Calculated properties

CoPt3 in C2/m, +3.6% biaxial strain in the (001) plane by PBEsol -> volume per atom 14.6 A^3/atom [experimental value: unstrained CoPt3 (Pm-3m): volume 14.06 Å³/atom (diffraction)]
AlBAsSb in #160, 8 GPa by SevenNet-0 (machine-learned potential) -> volume per atom 18.0 A^3/atom
Cd3AlGa2Sb3Te3 in #8 by PET-MAD-S 1.6 (machine-learned potential) -> ΔH_f -0.38 eV atom⁻¹
Ge3Si in #160 by PBEsol -> lowest zone-center optical phonon frequency (negative if imaginary) 65.98 cm⁻¹, mean phonon thermal conductivity κ_ph at a temperature of 300 K 44.61 W/mK, in-plane (⊥ c) lattice thermal conductivity at 300 K 46.33 W/mK, lattice thermal conductivity κ_L along c at 300 K 41.18 W/mK, isotropic average of the lattice thermal conductivity tensor at 300 K in the absence of isotopic disorder 50.94 W/mK
CdHg3Zn4Te8 in P3m1 by Stillinger-Weber (force field) -> incompressibility 48 GPa
AgGaCl3Br in #1 by HSE06 (remark: doubtful: two programs disagree under PBEsol) -> cell length a 6.243 angstrom, b 6.160 angstrom
InAl3N2P2 in #156 by HSE06 -> second-order elastic constant C13 69.11 GPa, second-order elastic constant C33 246.1 GPa, second-order elastic constant C44 48.49 GPa, ν_H 0.292, empirically predicted hardness H_V 8.525 GPa, polycrystalline longitudinal sound velocity 7.302 km/s
MnNb in #221 by MS2 -> near-Fermi-level density of states (DOS, window half-width ≈ 0.2 eV) 0.316 states/eV per atom, ⟨v_F⟩ 7.039 10⁵ m/s
W3Rh5 in #38 by PBEsol -> near-Fermi-level density of states (DOS, window half-width ≈ 0.2 eV) 0.790 states/eV per atom, Hill-averaged shear modulus G_H 164.3 GPa, aggregate Young's modulus Y (VRH) 420.6 GPa, ν_H 0.280, polycrystalline longitudinal sound velocity 5.866 km/s, polycrystalline transverse sound velocity 3.243 km/s
Zr3In in P63/mmc by TPSS -> volume per atom 22.1 A^3/atom [experimental value: Zr3In (Pm-3m): volume 22.18 Å³/atom (diffraction)]
MgSe2 in R-3m, +2.4% biaxial strain in the (0001) plane by r2SCAN -> ΔE vs. the undeformed cell 8.163 meV atom⁻¹, average in-plane stress (tensile positive) 2.108 GPa
stannite Ag2CdSnSe4 by PBEsol -> lowest zone-center optical phonon frequency (negative if imaginary) 27.58 cm⁻¹
Hf3Zr5S4 in #8 by HSE06 -> near-Fermi-level density of states (DOS, window half-width ≈ 0.4 eV) 0.274 states/eV per atom, enthalpy of mixing ΔH_mix from the P-3m1 end members Zr2S and Hf2S 1.035 meV atom⁻¹
CuPt-ordered In2AsSb in #160 by PBEsol -> second-order elastic constant C44 20.06 GPa, ν_H 0.298, empirically predicted hardness H_V 3.382 GPa, polycrystalline longitudinal sound velocity 3.716 km/s, polycrystalline transverse sound velocity 1.993 km/s, θ_D^el 210.1 K
Hf4TaW3Si4 in #121 by PBEsol -> ΔH_f -0.60 eV atom⁻¹
LaSc5O9 in #8, uniaxial ε_[010] = -2.4%, ε_⊥ = 0 by r2SCAN -> lowest zone-center optical phonon frequency (negative if imaginary) 101.3 cm⁻¹, direction-averaged optical dielectric constant 4.633, direction-averaged n(0) 2.152